DFT results

formula	space group	case	functional	remark	result	expt.
TaRuS4	P21/c	at 5 GPa	DFT (PBE)	-	mean atomic volume 16.4 Å³/atom	-
rhombohedral Li₄Ag₂ZnGe	R3m	-	PBE+D3(BJ)	doubtful: it includes the strain energy of another functional's geometry	ΔE_f -0.31 eV/atom	-
rhombohedral ScInGa₂O₆	R3	-	r2SCAN meta-GGA	doubtful	directionally averaged hole effective mass (harmonic mean) 2.207 m₀	-
monoclinic ordered Zr₀.₅Ti₀.₅Si₂	C2/m	-	DFT-LDA	-	mean atomic volume 14.9 Å³/atom	-
rhombohedral NaY₂FeO₆	R-3	-	PBEsol+U	-	computed band-gap energy 1.21 eV	-
monoclinic PtNi₃SiGe₃	Pm	-3% (001) biaxial strain	WC	-	electronic density of states near the Fermi level (within about 0.2 eV) 0.351 states/eV per atom	-
hexagonal Ta₂Co₁₂P₇	P-6	-	DFT (PBEsol)	-	mean atomic volume 10.9 Å³/atom	-
Ruddlesden-Popper strontium orthotitanate	I4/mmm	-	rigid-ion Morse (force field)	-	mean atomic volume 13.8 Å³/atom	volume 13.58 Å³/atom (diffraction)
quartz-type germanium dioxide	-	-	PBE+D3(BJ)	-	mean atomic volume 13.4 Å³/atom	volume 13.53 Å³/atom (diffraction)
trigonal NbMoN₂	P-3m1	-2.4% (10-10) biaxial strain	DFT (PBE)	-	c 5.623 Å; volumetric mass density 8.838 g cm⁻³; mean NN distance 2.173 Å; d_min(Mo–first shell) 2.164 Å; distance from molybdenum to the furthest atom in its first coordination sphere 2.173 Å; out-of-plane strain ε_⊥ for the (10-10) orientation 2.113 %	-
orthorhombic Cd₂ZnF₆	Immm	-	rev-vdW-DF2	doubtful	directionally averaged hole effective mass (harmonic mean) 3.309 m₀	-
tetragonal ordered Ba₀.₅Sr₀.₅ZrO₃	P4/mmm	-0.75% (001) biaxial strain	DFT (PBEsol)	-	CBM effective mass 0.48 m₀	-
hexagonal TiSiC₂	P6₃mc	+1.6% (11-20) biaxial strain	DFT (PBE)	doubtful	mean electronic dielectric constant ε_∞ 12.90; isotropically averaged refractive index n(λ → ∞) 3.592	-
trigonal MnZnS₂	P-3m1	at the lattice parameters of MnZnSe₂	DFT (PBEsol)	-	maximum local spin moment 4.224 Bohr magnetons	-
tetragonal SrMnF₄	I4/mcm	-	r2SCAN+rVV10	doubtful: it includes the strain energy of another functional's geometry	ΔE_f -3.55 eV/atom	-
cubic KSrIn₃P₄	P-43m	-	DFT (PBEsol)	-	volumetric mass density 3.729 g cm⁻³; mean NN distance 2.752 Å; unit-cell parameter a 6.423 Å; average K-site bond length (4 nearest neighbors) 2.728 Å	-